First-principles data

Compound & Symmetry & Case & lab value & Functional & Remark & Result \\
\hline
monoclinic Si$_6$Ge$_3$CSn$_2$ & Cm & -0.75% equibiaxial strain in (001) & - & PBEsol & - & density of electronic states g(E) within roughly 0.4 eV on either side of the Fermi level 0.121 states/eV per atom \\
PbMgCdSn$_2$S$_5$ & I4mm & - & - & PBE & - & electronic density of states at the Fermi level N(E$_F$) 0.012 states/eV per atom \\
HfZrTi2Si4 & Pm & +3% uniaxial strain along [001] & - & LDA & - & density of electronic states g(E) within roughly 0.2 eV on either side of the Fermi level 0.337 states/eV per atom \\
KSn3P3 & Pnma & -2.4% uniaxial strain along [010] & - & PET-MAD-S 1.6 (machine-learned potential) & - & volume 29.1 Å³ per atom \\
Mn₂AsBr & #156 & - & - & TPSS & - & magnetic moment per atom 0.00 Bohr magnetons per atom \\
TaSe$_2$ & - & free-standing 2D crystal & - & PBEsol & - & density of electronic states g(E) within roughly 0.2 eV on either side of the Fermi level 0.792 states/eV per atom \\
rock salt RbBr & Fm$\bar{3}$m & under 3 GPa & RbBr (Fm-3m) at ambient pressure: volume = 40.65 Å³/atom (diffraction) & r2SCAN & - & volume 35.9 Å³ per atom \\
Pt$_2$CoRuSi$_4$ & Pm & - & - & PET-OMat-S (machine-learned potential) & without LO-TO splitting & highest Γ-point phonon frequency 459 cm⁻¹ \\